1. Sb2TiAlO6 [Pmm2, no. 25]: PBEsol unit-cell edge length a 3.677 Å, length of lattice vector b 7.348 Å, lattice constant c 4.483 Å, crystallographic density Dx 5.680 g/cm^3, mean NN distance 1.910 Å, d_min(Al–first shell) 1.765 Å
2. Fe2Co3Ni [Cm, no. 8], biaxially strained by +2.25% in the (100) plane: PBE unit-cell edge length a 8.260 Å, length of lattice vector b 4.096 Å, lattice constant c 5.026 Å, crystallographic density Dx 8.309 g/cm^3, mean NN distance 2.403 Å, d_min(Ni–first shell) 2.453 Å
3. rutile (TiO2): PBEsol unit-cell edge length a 4.594 Å, lattice constant c 2.943 Å, crystallographic density Dx 4.270 g/cm^3, mean NN distance 1.944 Å; vs experiment: a = 4.585, c = 2.953 Å (rutile), density = 4.25 g/cm³ (rutile)
4. Co3NiSi4 [R3, no. 146], at a pressure of 4 GPa: PBEsol unit-cell edge length a 6.182 Å, lattice constant c 7.607 Å, crystallographic density Dx 6.884 g/cm^3, mean NN distance 2.295 Å, ⟨d⟩ from the Ni site to its 13 NNs 2.506 Å
5. LaNiZn [P-62m, no. 189]: PBE unit-cell edge length a 7.289 Å, lattice constant c 3.942 Å, crystallographic density Dx 7.222 g/cm^3, mean NN distance 2.772 Å; vs experiment: a = 7.285, c = 3.938 Å (single crystal, single-crystal diffraction)
6. Cd5Zn2SSe6 [R3m]: PBEsol unit-cell edge length a 4.175 Å, lattice constant c 72.12 Å, crystallographic density Dx 5.485 g/cm^3, mean NN distance 2.526 Å, d_min(S–first shell) 2.512 Å, maximum distance from S to its first-shell neighbors 2.541 Å
7. Ni3GeO4 [Cm, no. 8], uniaxial [001] strain of +1%: rev-vdW-DF2 unit-cell edge length a 4.220 Å, length of lattice vector b 4.152 Å, lattice constant c 9.255 Å, crystallographic density Dx 6.578 g/cm^3, mean NN distance 1.997 Å, d_min(O–first shell) 1.967 Å
8. CoPdSbAs [Pmm2], -2.4% biaxial strain in the (001) plane: r2SCAN unit-cell edge length a 3.681 Å, length of lattice vector b 5.237 Å, lattice constant c 6.916 Å, crystallographic density Dx 9.020 g/cm^3, mean NN distance 2.471 Å, d_min(Pd–first shell) 2.571 Å